{"formula": "ThS", "sg": "P6₃/mmc", "xc": "time-dependent r²SCAN", "main peak of electron energy loss by TDDFT [eV]": 28.8}
{"formula": "BaS₈", "sg": "C2/c", "xc": "r2SCAN", "bulk modulus [GPa]": 13}
{"formula": "Cs4SiTe4", "sg": "P-43n", "xc": "r²SCAN+rVV10", "density [g/cm³]": 4.16, "energy above competing phases [meV/atom]": -10, "cohesive energy [eV/atom]": 3.04}
{"formula": "Ni₂IrPt₂", "sg": "C2/m", "xc": "r²SCAN+rVV10", "mean ε2 of the transitions between bands from 800 to 2500 nm": 69.9, "mean absorption of a small sphere in water from 700 to 1350 nm [μm² per μm³]": 2.4, "mean absorption of a small sphere in water from 400 to 700 nm [μm² per μm³]": 10.2}
{"formula": "Li2ZnBr4", "sg": "Pnma", "xc": "r²SCAN+rVV10", "volume [Å³/atom]": 27, "experimental value": "volume = 24.79 Å³/atom (diffraction)"}
{"formula": "MgZnS₂", "sg": "P4̄m2", "case": "temperature: 300", "xc": "HSE06", "lattice thermal conductivity along c at 300 K by the Boltzmann equation in HSE06 [W/(m K)]": 14.97}
{"formula": "LiInSe2", "sg": "Pna21", "xc": "r²SCAN+rVV10", "shear modulus [GPa]": 14, "Young's modulus [GPa]": 38}
{"formula": "Cd₅OS₄", "sg": "I4̄m2", "xc": "r2SCAN", "lattice thermal conductivity in its best direction at 300 K by the Boltzmann equation in r2SCAN [W/(m K)]": 6.86, "share of the lattice thermal conductivity in r2SCAN at 300 K that is left in grains of 50 nm [%]": 46}
{"formula": "BeGaAlO₄", "sg": "Pnma", "xc": "HSE06", "calculated least direct gap [eV]": 6.51}
{"formula": "TiW₃", "sg": "R3̄m", "case": "(123̄8) slab", "xc": "r2SCAN", "work function [eV]": 4.1}
{"formula": "LaCuO2", "sg": "P63/mmc", "xc": "r²SCAN+U", "density [g/cm³]": 5.36, "energy above competing phases [meV/atom]": 4}
{"formula": "ZrSnSi₂Se₆", "sg": "R3", "xc": "r²SCAN+rVV10", "volume [Å³/atom]": 26}
{"formula": "CuN3", "sg": "I41/amd", "xc": "HSE06+D3", "calculated least direct gap [eV]": 2.71, "density [g/cm³]": 3.33, "energy above competing phases [meV/atom]": 698, "experimental value": "CuN3 (I41/a): band gap = 4.17 eV, density = 3.26 g/cm³"}
{"formula": "Al7Sn2GeSiSb7", "sg": "P3m1", "xc": "r²SCAN+rVV10", "lattice thermal conductivity along a at 300 K by the Boltzmann equation in r2SCAN [W/(m K)]": 36.43, "lattice thermal conductivity along b at 300 K by the Boltzmann equation in r2SCAN [W/(m K)]": 36.43, "lattice thermal conductivity along c at 300 K by the Boltzmann equation in r2SCAN [W/(m K)]": 22.02, "free path beyond which half of the heat is carried at 300 K by the Boltzmann equation in r2SCAN [nm]": 523.8, "mean lattice thermal conductivity with one isotope of each element at 300 K by the Boltzmann equation in r2SCAN [W/(m K)]": 33.06, "share of the heat-carrying phonons' scattering that is by four-phonon collisions at 300 K by the Boltzmann equation in r2SCAN [%]": 13.2}
{"formula": "Ca₄TlPb₃", "sg": "Cmmm", "xc": "r2SCAN", "volume [Å³/atom]": 29}
{"formula": "NaCu3S8", "sg": "R-3", "xc": "r2SCAN", "remark": "the magnetic order is undecided", "largest atomic moment [μB]": 0.06, "magnetisation [T]": 0.03, "size of the spin polarisation at Fermi level [%]": 12, "lead of parallel spins over the best other order [meV per magnetic atom]": 0.0}
{"formula": "GaAl11O17", "sg": "P63/mmc", "case": "(0001) surface, another cut", "xc": "r2SCAN", "remark": "may be polar", "surface energy [J/m2]": 1.1}
{"formula": "Mg₂NbO₂F₃", "sg": "P2/m", "xc": "r2SCAN", "density [g/cm³]": 4.36, "energy above competing phases [meV/atom]": 11, "cohesive energy [eV/atom]": 5.62}
{"formula": "Hg₃Ga₂S₂Cl₄", "sg": "C2/m", "xc": "HSEsol", "static permittivity": 9}
{"formula": "SnGe₂N₂", "sg": "Cmc2₁", "xc": "HSE06", "calculated band gap [eV]": 1.7}
{"formula": "Mg₂Cd₂BiSb₇", "sg": "P1", "case": "temperature: 300", "xc": "Boltzmann equation in PET-MAD, on a structure that the potential relaxed and DFT didn't", "mean lattice thermal conductivity at 300 K by the Boltzmann equation in a learned potential [W/(m K)]": 1.59, "lattice thermal conductivity in its best direction at 300 K by the Boltzmann equation in a learned potential [W/(m K)]": 1.80, "lattice thermal conductivity in its worst direction at 300 K by the Boltzmann equation in a learned potential [W/(m K)]": 1.30, "ratio of the best direction's lattice thermal conductivity to the worst's at 300 K by the Boltzmann equation in a learned potential": 1.39, "mean lattice thermal conductivity with one isotope of each element at 300 K by the Boltzmann equation in a learned potential [W/(m K)]": 1.60, "mean width of the phonons, as a share of their frequency, at 300 K by the Boltzmann equation in a learned potential [%]": 1.82}
{"formula": "TiGaSi", "sg": "Cmcm", "case": "spin-orbit: if heavy", "xc": "r2SCAN", "resistivity at 300 K of a square wire 8 nm wide in r2SCAN, with any correction for spin-orbit coupling [μΩ cm]": 27.7}
{"formula": "PbZrTiSnO₆", "sg": "R3m", "xc": "r²SCAN, static, by perturbation theory", "static d for like polarisations in the best direction [pm/V]": 18.46, "powder's static d [pm/V]": 11.06}
{"formula": "TlNi₃ScHf₃Te₈", "sg": "Cm", "xc": "r²SCAN, from the elastic constants", "longitudinal sound speed of a polycrystal [km/s]": 2.52, "shear sound speed of a polycrystal [km/s]": 1.45, "Debye temperature from the elastic constants [K]": 130}